Calculated properties

Compound, Symmetry, Theory, Result, expt.
AuO4PRb2, Cc, r2SCAN, calculated min. direct gap 3.88 eV, -
CrGeO6Ru, P42nm, r²SCANh, calculated min. direct gap 1.01 eV; calculated density 6.02 g/cc; energy above the convex hull of competing phases 10 meV per atom, -
BaRuO4, Pnma, HSE06, calculated min. direct gap 2.47 eV, -
strontium aluminate, C2, HSE06, calculated min. direct gap 6.05 eV; calculated band gap including spin-orbit coupling 5.90 eV, "SrAl2O4 (P21): band gap 6.5 eV, optical gap 6.5 eV (onset of fundamental absorption in VUV spectra)"